| formula | symmetry | system | method | remark | result | experimental value |
|---|---|---|---|---|---|---|
| WGeO$_4$ | Pmn2$_1$ | - | CHGNet 0.3.0 (machine-learned potential) | doubtful: it relaxed to a cell whose proportions differ from the given one's by over 8% | shear modulus (Hill average) 51.16 GPa; Young's modulus (Hill average) 138.2 GPa; Poisson's ratio (Hill average) 0.350; longitudinal speed of sound in a polycrystal 5.278 km/s; transverse speed of sound in a polycrystal 2.533 km/s; elastic Debye temperature 379.9 K | - |
| KLi$_4$NbO$_5$ | P$\bar{1}$ | (001) biaxial strain, ε = -1.5% | GGA-PBEsol | doubtful | mean electron mass 3.14 electron masses | - |
| C (carbon) | - | freestanding sheet | LDA | - | mean in-plane Young's modulus of the sheet 354.8 N/m | - |
| MoP (molybdenum phosphide) | P6$_3$/mmc | -3% [1$\bar{1}$00] uniaxial strain | PET-OMAD-S (machine-learned potential) | - | energy relative to the unstrained cell 8.890 meV/atom; uniaxial stress, positive in tension -6.879 GPa | - |
| Cs2RbBiH6 | Fm-3m | - | HSE06@PBE | - | computed band gap 2.6 eV | - |
| CdZnTe2 | P3m1 | - | PET-OMAD-S (machine-learned potential) | - | volume 31 Å³ per atom | - |
| MgBrI | P3m1 | -1.6% [11$\bar{2}$0] uniaxial strain | GW (G₀W₀@PBE) | - | computed smallest direct gap 4.782 eV | - |
| CrTiCN | R3m | - | PET-OMat-S (machine-learned potential) | - | lowest optical phonon at the zone centre (negative if imaginary) 138.2 cm⁻¹ | - |
| SiO$_2$ (silicon dioxide) | Ima2 | - | MACE-MPA-0 (machine-learned potential) | - | volume 19 Å³ per atom | SiO2 (P3221): volume = 12.55 Å³/atom (diffraction) |
| WSSe | P3m1 | - | PET-OMAD-S+D3(BJ) (machine-learned potential) | - | energy of formation -0.8 eV per atom | - |
| GaAl3N4 | P-43m | +2% biaxial strain in the (001) plane, other dimensions held | HSE06@PBE | - | computed smallest direct gap 4.218 eV | GaAl3N4 (alloy, P63mc): band gap = 5.2 eV (film, doped, 295 K, photoluminescence) |
| MoN | P-62m | - | LDA | doubtful: it includes the strain energy of another functional's geometry | energy of formation -0.8 eV per atom | MoN (phase not stated): formation enthalpy = -17 kcal/mol |